Simulation summary

Q: What does DFT-PBEsol give for MnCo4MgAl2 (Pmmm)?
A: The bulk modulus K is 173 GPa.

Task: estimate the DFT-r2SCAN result for Hf$_{4}$TaN$_{4}$ (I4/m).
Answer: E$_{f}$ -1.63 eV atom⁻¹

Task: estimate the DFT-PBEsol result for Zr3Ni4Si3Ge (Imm2) (-2% biaxial strain in the (001) plane).
Answer: DOS near E$_{F}$ (about ±0.4 eV) 0.400 states/eV per atom, energy difference ΔE with respect to the unstrained lattice 13.65 meV/atom and average of the two in-plane principal stresses (tension taken as positive) -7.831 GPa

Task: estimate the revTPSS result for ZrTiO4 (I41md) (at 12 GPa).
Answer: m$_{e}$* 1.11 m0

Q: What does vdW-DF2 give for CrMo$_{3}$ (Fm-3m) (at 5 GPa) (remark: doubtful)?
A: The Fermi velocity averaged over the Fermi surface is 3.392 10⁵ m/s.

Q: What does DFT-r2SCAN give for Mg$_{4}$Au$_{3}$Al (R-3m)?
A: The E$_{f}$ is -0.47 eV atom⁻¹.

Q: What does DFT-PBEsol give for MnB2 (P6/mmm) (remark: not the ground state)?
A: The bulk modulus K is 283 GPa.
Measurements on it find a bulk modulus of 169.9 GPa (powder, X-ray diffraction in a diamond anvil cell).

Q: What does DFT-PBEsol give for Ti3Pd2PtGe2Si (Amm2) (+3% uniaxial strain along [001])?
A: The DOS near E$_{F}$ (about ±0.2 eV) is 0.509 states/eV per atom, the energy difference ΔE with respect to the unstrained lattice is 7.354 meV/atom and the uniaxial stress (tension positive) is 5.165 GPa.

Q: What does DFT-r2SCAN give for CoPt7 (Fm-3m)?
A: The mean atomic volume is 14.9 A^3/atom.

Q: What does DFT-r2SCAN give for hafnium silicon selenide (P4/nmm)?
A: The softest optical mode frequency at q = 0 (negative if unstable) is 93.69 cm⁻¹.

Q: What does SCAN give for Zr2Ti5C3N4 (R3m) (+2.4% biaxial strain in the (0001) plane)?
A: The DOS near E$_{F}$ (about ±0.4 eV) is 0.319 states/eV per atom.

Task: estimate the PET-OMat-S (machine-learned potential) result for Pb$_{2}$SnMg$_{2}$Se$_{5}$ (I4mm).
Answer: E$_{f}$ -0.73 eV atom⁻¹